We ran SevenNet-l3i5 (machine-learned potential) on V5CrFe4 (P4/mmm) and found that its formation energy is -0.19 eV/atom.
We ran Stillinger-Weber (force field) on Zn3Hg3Se5Te (P3m1) (remark: without LO-TO splitting) and found that its highest zone-center phonon is 318 cm-1.
When YScRh2Te2 (P-4m2) is calculated with DFT (PBEsol), the calculated band gap is 0.46 eV.
When La4PtSeS2 (Cmmm) is calculated with r2SCAN meta-GGA, the volume is 27.2 Å³/atom.
We ran DFT (PBEsol) on TmCuGe (P63mc) and found that its density is 9.241 g/cm³, its mean distance to the nearest neighbour is 2.599 Å, its lattice constant a is 4.185 Å, its lattice constant c is 7.228 Å and its mean distance from the Cu site to its 3 nearest neighbours is 2.426 Å.
We ran DFT (PBEsol) on Ag2NiAu9 (C2/m) and found that its density is 17.27 g/cm³, its mean distance to the nearest neighbour is 2.806 Å, its lattice constant c is 4.965 Å, its β of the conventional cell is 90.34 ° and its mean distance from the Ni site to its 12 nearest neighbours is 2.822 Å.
We ran r2SCAN meta-GGA on Co3PtNi2 (P2/m) (+0.75% [010] uniaxial strain) and found that its magnetic moment is 1.27 μB/atom.
When BaHfN2 (P4/nmm) is calculated with vdW-DF-cx, the calculated band gap is 1.12 eV. In experiments on BaHfN2 (P4/nmm), the band gap is 2.17 eV (polycrystal, optical absorption edge).
We ran DFT-LDA on rock-salt InTe (+2% strain along the [110] axis, no transverse cell relaxation) and found that its density of states within about 0.2 eV of the Fermi level is 0.448 states/eV per atom, its mean Fermi velocity is 10.34 10⁵ m/s, its energy relative to the unstrained cell is 2.543 meV/atom and its uniaxial stress, positive in tension is 1.469 GPa.
We ran HISS on MoRu4Al3 (P4/mmm) and found that its calculated band gap is 0.00 eV.
When Ca2SO (Pmma) is calculated with WC, the volume is 18.0 Å³/atom.
When PtCoGeSi (P4mm) is calculated with DFT (PBEsol), the bulk modulus is 187 GPa.